Simulation summary

1. As1 Au2 S4 Sb1 in P1, -1% biaxial strain in the (010) plane: DFT-PBEsol V/N 24.0 Å³ per atom
2. Au3 Cr1 in Pm-3m: DFT-PBEsol (remark: without LO-TO splitting) highest Γ-point phonon frequency 185 cm-1
3. AlB3P2As2 in P3m1: DFT-PBEsol (remark: without LO-TO splitting) highest Γ-point phonon frequency 729 cm-1
4. Hf1 Ir1 Mo1 Zr1 in F-43m: BEEF-vdW θ_D from elastic constants 322.1 K
5. Cd1 S2 Se1 Te1 Zn3 in Pmm2: DFT-r2SCAN V/N 23.9 Å³ per atom
6. Au1 Cd1 Cu1 Ge1 S3 Te1 in P1: DFT-HSE06 (remark: doubtful: two programs disagree under PBEsol) computed band gap 0.96 eV
7. CoP in I41md: DFT-PBEsol crystallographic density D_x 6.512 g cm⁻³, mean distance to the closest neighbouring atom 2.258 Å, lattice parameter a 2.863 Å, c 11.19 Å, average nearest-neighbor distance at the 6-coordinate Co site 2.271 Å; vs observed: CoP (Pnma): density = 6.402 g/cm³ (x-ray)
8. Ag1 As1 Ca1 S4 in I-4: BEEF-vdW (remark: without LO-TO splitting) highest Γ-point phonon frequency 379 cm-1
9. Ag1 Ru2 W1 in Ama2: DFT-PBEsol formation energy 0.30 eV per atom
10. Rb1 Sb1 Te2 in R3m: PET-OMat-S (machine-learned potential) Voigt–Reuss–Hill shear modulus 12.10 GPa, VRH-averaged elastic modulus E 31.14 GPa, elastic constant C11 39.49 GPa, elastic constant C12 15.79 GPa, elastic constant C13 17.31 GPa, elastic constant C33 39.88 GPa
11. Au1 Cu2 S4 Sb1 in I-42m, +1% uniaxial strain along [001]: PBEsol+D3 DOS near E_F (about ±0.2 eV) 0.165 states/eV per atom
12. Ga1 Sc1 Si1 Zn1 in Pmmm: DFT (LDA) formation energy -0.47 eV per atom
13. Al1 As2 In2 Sb1 in I-4m2, at 6 GPa: DFT-PBEsol lowest optical-branch frequency at the BZ center (negative for an imaginary mode) 23.71 cm-1, average lattice thermal conductivity at 300 K 3.806 W m⁻¹ K⁻¹, phonon thermal conductivity κ_ph in the plane normal to c at 300 K 4.580 W m⁻¹ K⁻¹, mean κ_lat of the monoisotopic crystal at T = 300 K 3.810 W m⁻¹ K⁻¹
14. ordered Cd0.25Hg0.75Te in P-43m: PBEsol+D3(BJ) computed band gap 0.00 eV
15. CsRbAu2Te2Se4 in C2, +1% uniaxial strain along [100], other dimensions held: DFT-HSE06 computed direct gap E_g,dir 2.005 eV
16. Hf3Cu2Ag in Cmm2: PET-MAD-S 1.6 (machine-learned potential) shear sound speed (polycrystalline) 2.026 km s⁻¹, θ_D from elastic constants 259.6 K
17. SnGeO4 in I41md: PET-OMat-S (machine-learned potential) V/N 11.2 Å³ per atom
18. Cd2Zn3Te5 in I-4m2, +2.4% shear strain between [100] and [001]: M05 computed direct gap E_g,dir 2.525 eV; vs observed: Cd0.4Zn0.6Te (alloy, zinc blende, F-43m): optical gap = 1.7 eV (film, direct; thermally evaporated, annealed at 400 C in Ar, UV-VIS-NIR spectroscopy)
19. Ge2 Si1 Ti3 W3 in P-62m: r2SCAN-L DOS near E_F (about ±0.4 eV) 0.738 states/eV per atom
20. Ag1 Ni1 Sr1 Zn2 in Cmcm: DFT-PBEsol V/N 19.1 Å³ per atom
21. Rb3TeH in Pm-3m, on the lattice of K3TeH: SG4 computed direct gap E_g,dir 2.646 eV
22. Hf3 Sn1 Zn2 in P4/mmm: DFT-r2SCAN e-ph resistivity at 300 K (I ∥ ab) 33.31 micro-ohm cm, ρ_c (phonon-limited, 300 K) 90.69 micro-ohm cm, electron-phonon coupling parameter 0.514, average distance an electron travels between collisions at 300 K 3.792 nm
23. MnP-type NiSi in Pnma, +1% uniaxial strain along [100]: DFT-HSE06 V/N 11.8 Å³ per atom; vs observed: unstrained NiSi (Pnma): volume = 12.15 Å³/atom (diffraction)
24. Ge1 Si1 Ta2 Ti2 in P4mm, +2.25% shear strain between [110] and [001]: DFT-r2SCAN lowest optical-branch frequency at the BZ center (negative for an imaginary mode) 76.75 cm-1
25. N in C2221, at 3 GPa: MACE-MPA-0+D3(BJ) (machine-learned potential) (remark: without LO-TO splitting) highest Γ-point phonon frequency 2440 cm-1; vs observed: N2 (Pa-3) at ambient pressure: highest zone-centre phonon = 2328 cm⁻¹ (Raman)
26. Br2 Cs1 F2 Rb1 in I4mm: DFT-r2SCAN lowest optical-branch frequency at the BZ center (negative for an imaginary mode) 36.01 cm-1, average high-frequency dielectric constant 2.716, static refractive index n(0) averaged over directions 1.648, birefringence (n_e − n_o) 0.400
27. Al1 La1 Pt2 Ti1 in I-4m2, on the lattice of SrTiPt2Al: PBEsol+SOC computed band gap 0.00 eV
28. Pb1 S1 Se3 Zn3 in Cm: DFT-HSE06 average nearest-neighbor distance at the 4-coordinate Pb site 2.874 Å
29. Be6 O1 S5 in P31m, +0.8% biaxial strain in the (0001) plane: PET-MAD-S 1.6 (machine-learned potential) strain energy 1.390 meV per atom, average in-plane stress (σ_xx + σ_yy)/2 (tensile > 0) 2.085 GPa
30. Sc3InO in Pm-3m: PET-OMat-S (machine-learned potential) bulk modulus K 96 GPa
31. Fe2 H2 O1 S2 Sr2 in I4/mmm: DFT-HSE06 V/N 16.2 Å³ per atom
32. Cd1 Sb2 Sn1 in I-42d: HISS+SOC (remark: doubtful: the gap is so narrow that the bands may be crossed or inverted) computed band gap 0.13 eV